Co2FeB (Pnma) / DFT-r2SCAN / magnetic moment 1.4 μB/atom
FeOI (P2/c) / r2SCAN+rVV10 / magnetic moment 0.0 μB/atom
Ni4Co3Fe3 (P3m1) / DFT-HSE06 / magnetic moment 1.8 μB/atom [observed: Ni4Co3Fe3 (alloy, Fm-3m): saturation moment per atom = 1.459 μB (saturation magnetisation from 60-300 K extrapolated to 0 K)]
Sc2FeZn4Ge2 (I4/mmm), spins alternating (110) planes / DFT-HSE06 / magnetic moment 0.0 μB/atom